{"compound": "GaCo3Sc2", "space_group": "R-3m", "system": "-0.5% strain applied along the [1-100] axis", "method": "HSE06", "computed band gap [eV]": 0.00}
{"compound": "AlSiS", "space_group": "R-3m", "method": "r2SCAN+rVV10", "a-axis lattice constant [angstrom]": 3.699, "c-axis length [angstrom]": 32.55, "mass per unit volume [g/cm3]": 2.250, "average nearest-neighbour interatomic distance [angstrom]": 2.328}
{"compound": "AuIrBa2N", "space_group": "P4/mmm", "method": "PBEsol", "DOS within ~0.2 eV of E_F [states/eV per atom]": 0.382, "shear modulus (VRH average) [GPa]": 33.36, "aggregate Young's modulus Y (VRH) [GPa]": 86.92, "single-crystal elastic constant C11 [GPa]": 108.3, "single-crystal elastic constant C12 [GPa]": 28.03, "single-crystal elastic constant C13 [GPa]": 33.44}
{"compound": "Al3GaSb3As", "space_group": "Pmm2", "method": "PET-MAD-S 1.6 (machine-learned potential)", "ΔH_f [eV atom⁻¹]": -0.30}
{"compound": "HgMnSe2", "space_group": "R3m", "method": "TASK", "remark": "not the ground state", "largest local magnetic moment (spin contribution) [μB]": 4.578}
{"compound": "CuScLa2", "space_group": "P4mm", "system": "cell parameters taken from La2ScAg", "method": "PBEsol", "average nearest-neighbour interatomic distance [angstrom]": 3.079, "average distance from the Cu site to its 4 nearest neighbors [angstrom]": 2.801}
{"compound": "Sn2La4Ca2ON", "space_group": "I4/mmm", "method": "LDA", "DOS within ~0.2 eV of E_F [states/eV per atom]": 0.686}
{"compound": "LaNb2Ru3", "space_group": "P4/mmm", "system": "+2.4% biaxial strain in the (100) plane", "method": "PBEsol", "lowest optical phonon frequency at Γ (imaginary shown as negative) [cm^-1]": 53.38}
{"compound": "ZnHg2CdTe4", "space_group": "Pmm2", "method": "r2SCAN+rVV10+SOC", "ΔH_f [eV atom⁻¹]": -0.34}
{"compound": "PbFe", "space_group": "Cmmm", "method": "r2SCAN+rVV10", "net magnetization [μB/atom]": 1.35}
{"compound": "A15 AuTa3", "space_group": "Pm-3n", "system": "-0.5% isotropic strain within the (001) plane", "method": "MACE-MPA-0 (machine-learned potential)", "average volume per atom [A^3/atom]": 17.2, "observed": "unstrained AuTa3 (Pm-3n): volume = 17.78 Å³/atom (diffraction)"}
{"compound": "Sc4PSe3", "space_group": "Pm-3m", "system": "+2% isotropic strain within the (111) plane", "method": "PET-OMAD-S (machine-learned potential)", "strain energy [meV/atom]": 6.395, "direction-averaged in-plane stress σ_ip (positive for tension) [GPa]": 2.786}
{"compound": "Ga3B2P3Sb2", "space_group": "R3m", "system": "+1% biaxial strain in the (0001) plane", "method": "PBEsol", "lowest optical phonon frequency at Γ (imaginary shown as negative) [cm^-1]": 37.72}
{"compound": "AuKSe", "space_group": "Cmcm", "method": "vdW-DF-C09", "remark": "doubtful: it relaxed to a cell whose proportions differ from the given one's by over 8%", "average volume per atom [A^3/atom]": 26.9, "observed": "volume = 29.27 Å³/atom (diffraction)"}
{"compound": "Ir6ZrHf2Sc3", "space_group": "C2/m", "method": "HISS", "DOS within ~0.4 eV of E_F [states/eV per atom]": 0.253, "E_mix (ref. ScHfIr2 and ScZrIr2, both Cmmm) [meV/atom]": 0.338}
{"compound": "Zr2ReRh", "space_group": "P4/mmm", "system": "on the lattice of Zr2FeRh", "method": "HSE06", "computed band gap [eV]": 0.00}
{"compound": "RuGe", "space_group": "R-3m", "system": "cell parameters taken from PtGe", "method": "WC", "DOS within ~0.2 eV of E_F [states/eV per atom]": 1.333, "mean Fermi velocity ⟨v_F⟩ [10⁵ m/s]": 2.716}
{"compound": "Mg3HgTe2Se2", "space_group": "Cmm2", "method": "r2SCAN", "remark": "doubtful", "hole effective mass m_h* harmonically averaged over directions [m_0]": 0.346}
{"compound": "In4K", "space_group": "I4/mmm", "method": "PBEsol", "DOS within ~0.2 eV of E_F [states/eV per atom]": 0.294, "directionally averaged bare plasma frequency [eV]": 4.686, "ħω_p,ab [eV]": 5.349, "ħω_p,c [eV]": 2.941, "ρ × λ (directional average) [10⁻¹⁶ Ω m²]": 22.39, "in-plane ρλ product [10⁻¹⁶ Ω m²]": 17.44}
{"compound": "SrBa2H3O3Br3", "space_group": "R3", "method": "PBEsol", "ε_∞ (isotropic average)": 3.340, "static refractive index n(0) averaged over directions": 1.828, "extraordinary minus ordinary refractive index": -0.055}
{"compound": "Ga3AlPAs3", "space_group": "Pmm2", "system": "+0.75% uniaxial strain along [010]", "method": "r2SCAN", "average volume per atom [A^3/atom]": 22.2}
{"compound": "Cd2BaN2", "space_group": "P-3m1", "method": "r2SCAN", "lowest optical phonon frequency at Γ (imaginary shown as negative) [cm^-1]": 85.08}
{"compound": "Mn2RuAl3", "space_group": "P4/mmm", "method": "PBEsol", "DOS within ~0.2 eV of E_F [states/eV per atom]": 0.732, "spin polarisation of the electronic states near the Fermi level [%]": -62.87, "shear modulus (VRH average) [GPa]": 78.56, "aggregate Young's modulus Y (VRH) [GPa]": 203.4, "single-crystal elastic constant C11 [GPa]": 252.8, "single-crystal elastic constant C12 [GPa]": 95.83}
{"compound": "AuPtRuV", "space_group": "Pmmm", "system": "-3% isotropic strain within the (100) plane", "method": "MACE-MPA-0 (machine-learned potential)", "average volume per atom [A^3/atom]": 14.5}